Simulation summary

Compound; Space group; experimental value; Theory; Remark; Calculated band gap [eV]
Ag5Cu3S4; P2/m; -; r2SCANh; -; 1.81
HgZn2Cl6; No. 12; -; an optimally tuned hybrid with spin-orbit coupling; -; 5.81
Sr2ZnO2Cl2; No. 139; band gap 3.66 eV (powder, 295 K, diffuse reflectance); hybrid DFT (HSE06); -; 3.36
CaMgBe2Se4; I-4; -; hybrid DFT (HSE06); -; 3.40
KCuAlF6; No. 99; -; DFT (r2SCAN); -; 1.30
NaHF(BF4); No. 2; -; hybrid DFT (HSE06); -; 10.32
Ta2Ni9Zn; No. 164; -; DFT (r2SCAN); -; 0.00
LiAgAl2Te4; No. 121; -; hybrid DFT (HSE06); -; 2.02
LaCoH6; No. 166; -; GW (G0W0 from HSE06); -; 3.34
TiCu2; I4/mmm; -; DFT-PBEsol; -; 0.00
Rb3LaBi2; No. 72; -; hybrid DFT (HSE06); -; 1.00
SnTa2O6; C2/c; -; an optimally tuned hybrid with spin-orbit coupling; -; 3.79
CdGa2GeN4; I-4; -; r2SCANh; -; 2.01
CsPrMo2O8; No. 49; -; hybrid DFT (HSE06); 4f levels left out; 5.29
PdSi2Se5; No. 6; -; hybrid DFT (HSE06); -; 1.39
BaMgSi; No. 62; -; r2SCAN+rVV10; -; 0.25